First-principles data

ZnAl2O4 spinel [Fd-3m], +1% uniaxial strain along [110], other dimensions held | LAK (remark: doubtful) | hole eff. mass (directional harmonic avg.): 1.129 m₀
CuLa3O6 [P2/m, no. 10] | GW (G₀W₀@r²SCAN) | calculated lowest direct band-gap energy E_dir: 2.703 eV
Ga3Ru7 [C2/m, no. 12] | PBEsol+DMFT | largest persistent d-electron local moment in the paramagnet: 0.456 μ_B | largest instantaneous d-shell moment m_inst: 1.667 μ_B | quasiparticle mass renormalisation: 1.390
Au4Li2Y [I4/mmm, no. 139] | PET-OMAD-S (machine-learned potential) | c44: 14.26 GPa | Voigt-Reuss-Hill Poisson ratio ν_VRH: 0.384 | polycrystalline P-wave velocity: 3.198 km s⁻¹ | transverse wave speed cT in a polycrystalline solid: 1.386 km s⁻¹ | θD from the mean sound velocity: 178.8 K
C10H8N6 [P21, no. 4], at 0.5 GPa | DFT-LDA | conduction-band effective mass: 3.74 m₀
Rh3Co4Ni [Pmm2] | SevenNet-0 (machine-learned potential) | E_form: 0.06 eV atom⁻¹
GdO2 [Fm-3m, no. 225] | r2SCAN meta-GGA | cell volume per atom: 13.5 Å3/atom
Gd3Cd7 [Cmmm] | HSE06 hybrid DFT | calculated Eg: 0.00 eV
Cd2CoPtN [P4/mmm] | PBEsol+DMFT | largest persistent d-electron local moment in the paramagnet: 1.141 μ_B | largest instantaneous d-shell moment m_inst: 1.741 μ_B | quasiparticle mass renormalisation: 2.938
Ge2S3TeZn2 [Cm, no. 8] | GGA-PBEsol | E_form: -0.33 eV atom⁻¹
yttrium oxytungstate (Y2WO6) [C2/m, no. 12] | GGA-PBEsol (remark: doubtful) | conduction-band effective mass: 1.43 m₀
In7Te [Fm-3m], +0.75% uniaxial strain along [110] | HSE06 hybrid DFT | calculated Eg: 0.00 eV
CsCl-type lead(II) sulfide, at 1.5 GPa | r2SCAN meta-GGA | cell volume per atom: 23.5 Å3/atom; vs lab value: PbS (Fm-3m) at ambient pressure: volume 25.98 Å³/atom (200 K, diffraction)
Mo4GaGeC2 [P-6m2] | GGA-PBEsol | calculated Eg: 0.00 eV
GeRuTa [P-6m2, no. 187] | HSE06 hybrid DFT | c13: 103.0 GPa | c33: 449.3 GPa | c44: 71.60 GPa | Voigt-Reuss-Hill Poisson ratio ν_VRH: 0.322 | polycrystalline P-wave velocity: 5.402 km s⁻¹ | transverse wave speed cT in a polycrystalline solid: 2.767 km s⁻¹
C12H10Br2ZnN2O4 [P-1, no. 2] | MACE-MPA-0+D3(BJ) (machine-learned potential) | min. optical phonon freq. at Γ (imag. as negative): 21.22 cm⁻¹
Ac2CrAlO6 [P4/mmm] | r2SCAN meta-GGA (remark: not the ground state) | c33: 360.4 GPa | c44: 136.1 GPa | maximum spin magnetic moment on a single atom: 2.487 μ_B | Voigt-Reuss-Hill Poisson ratio ν_VRH: 0.234 | polycrystalline P-wave velocity: 6.491 km s⁻¹ | transverse wave speed cT in a polycrystalline solid: 3.823 km s⁻¹
PPdRh [P4/nmm, no. 129] | SevenNet-l3i5 (machine-learned potential) | E_form: -0.63 eV atom⁻¹
D023 MnPd3 [I4/mmm], +2% biaxial strain in the (100) plane, other dimensions held | r2SCAN meta-GGA | N(E) within ~0.2 eV of EF: 0.726 states/eV per atom | spin polarisation of the electronic states near the Fermi level: -31.56 % | maximum spin magnetic moment on a single atom: 4.228 μ_B | strain energy Es: 12.19 meV atom⁻¹ | half-trace of the in-plane stress tensor (compression negative): 6.107 GPa; vs lab value: MnPd3 (I4/mmm): ordered moment 4 μB (for Mn, give or take 0.2, by neutron diffraction, on a polycrystal)
Ni2CuAl4 [R-3m] | r²SCAN+rVV10 | E_form: -0.23 eV atom⁻¹
BaO6PbScTi [F-43m, no. 216] | GGA-PBEsol | min. optical phonon freq. at Γ (imag. as negative): -95.54 cm⁻¹
Ge3Ti4V [I4/mcm, no. 140] | r2SCAN meta-GGA | lattice parameter a: 9.915 Å | c lattice constant: 5.008 Å | density: 6.211 g cm⁻³ | ⟨dNN⟩: 2.582 Å | smallest first-neighbour distance of germanium: 2.504 Å | longest Ge bond length in the first coordination shell: 2.876 Å
GeIrLa2 [P21/m, no. 11] | SevenNet-0 (machine-learned potential) (remark: doubtful: it relaxed to a cell whose proportions differ from the given one's by over 8%) | E_form: -0.83 eV atom⁻¹
RbTlZn2P2 [P-3m1] | GGA-PBEsol | E_form: -0.23 eV atom⁻¹